Cu2Sb-type MnAlGe in P4/nmm was studied in r2SCAN, where its electric field gradient V<sub>zz</sub> at Mn equals 1.24 ×10²¹ V/m², its manganese electric field gradient (EFG) asymmetry parameter equals 0.00, its absolute value of the nuclear quadrupole coupling constant of manganese equals 9.86 MHz, its highest nuclear quadrupole resonance frequency of manganese equals 2.96 MHz, its electric field gradient V<sub>zz</sub> at Al equals -2.40 ×10²¹ V/m² and its aluminum electric field gradient (EFG) asymmetry parameter equals 0.00. the thorium aluminum hydride Th<sub>8</sub>Al<sub>4</sub>H<sub>11</sub> in P-42m was studied in r2SCAN, where its atomic volume equals 16.3 A^3/atom. Experimentally, it has a volume of 16.30 Å³/atom (diffraction). Within r2SCAN, BaAuAl in P4/nmm is found to have a calculated band gap of 0.00 eV. the lithium manganese oxide Li<sub>4</sub>Mn<sub>3</sub>O<sub>7</sub> in P-1 was studied in r2SCAN+U, where its average QTAIM charge of Li equals 0.90 e, its average QTAIM charge of Mn equals 1.84 e and its average QTAIM charge of O equals -1.31 e. Pb2Al2Si2O9 in Pbcn was studied in r2SCAN, where its ratio of bulk modulus to shear modulus equals 1.53, its longitudinal sound velocity v<sub>L</sub> equals 5.64 km s⁻¹, its S-wave velocity V<sub>S</sub> equals 3.33 km s⁻¹, its Debye velocity equals 3.69 km s⁻¹, its θ<sub>Debye</sub> equals 480 K and its κ<sub>min</sub> equals 1.3 W/m-K. Within r2SCAN, ZrFeCo intermetallic in Imma is found to have a magnetisation μ<sub>0M</sub> of 0.75 T and a DOS spin polarization at E<sub>F</sub> of -14 %. Within r2SCAN, Cs3(AsF6)F in P4/mbm is found to have an effective electron mass in the c direction of 13 m_0. BaFe<sub>2</sub>(PO<sub>4</sub>)<sub>2</sub> in P1 was studied in r2SCAN+U shifted to the HSE06 gap, where its zero-frequency electronic refractive index equals 1.77, its ε<sub>∞</sub> equals 3.15, its refractive index at a wavelength of 589 nm equals 1.80, its birefringence in the long-wavelength limit equals 0.039, its birefringence Δn at 589 nm equals 0.051 and its Abbe no. equals 39. Within r2SCAN+rVV10, the copper indium telluride CuIn<sub>2</sub>Te<sub>4</sub> in C2/m is found to have a formation energy from the elements of -0.26 eV per atom. Within r2SCAN+rVV10, the tantalum platinum telluride TaPtTe<sub>5</sub> in Cmcm is found to have an electric field gradient V<sub>zz</sub> at Ta of -10.8 ×10²¹ V/m², a tantalum electric field gradient (EFG) asymmetry parameter of 0.27, an absolute value of the nuclear quadrupole coupling constant of tantalum of 828 MHz and a highest nuclear quadrupole resonance frequency of tantalum of 176 MHz. Within r2SCAN+U, Li2PuMo2O10 in P-1 is found to have an average QTAIM charge of Li of 0.92 e, an average QTAIM charge of Pu of 2.82 e, an average QTAIM charge of Mo of 2.79 e and an average QTAIM charge of O of -1.02 e. V<sub>2</sub>O<sub>3</sub>F<sub>3</sub> in P1 was studied in r2SCAN+U, where its elastic tensor component C<sub>45</sub> equals -9.7 GPa, its elastic tensor component C<sub>46</sub> equals -5.0 GPa and its elastic tensor component C<sub>56</sub> equals 9.9 GPa. Within r2SCAN, Th<sub>3</sub>CmO<sub>8</sub> in R-3m is found to have a bare intraband plasma frequency ħω_p of 1.07 eV, a smallest eigenvalue of the unscreened plasma frequency tensor of 0.02 eV, a ħω of the lowest plasmon of 0.59 eV, a photon-energy span of the clear window above the plasmon of 0.74 eV, a percentage of solar radiation absorbed by an opaque slab of 85 % and a daylight transmission at 10 nm thickness of 87 %. Within r2SCAN, Zr2CuZn16 in R3m is found to have an atomic volume of 14.5 A^3/atom. the copper manganese iron oxide CuMnFeO<sub>4</sub> in P4<sub>1</sub>22 was studied in r2SCAN+U, where its Mn–O nearest-neighbor distance equals 1.92 angstrom, its Cu–O nearest-neighbor distance equals 2.02 angstrom and its Fe–O nearest-neighbor distance equals 2.02 angstrom. Within r2SCAN, the calcium aluminum nitride Ca<sub>3</sub>Al<sub>2</sub>N<sub>4</sub> in C2/m is found to have an average QTAIM charge of Ca of 1.45 e, an average QTAIM charge of Al of 2.42 e and an average QTAIM charge of N of -2.30 e.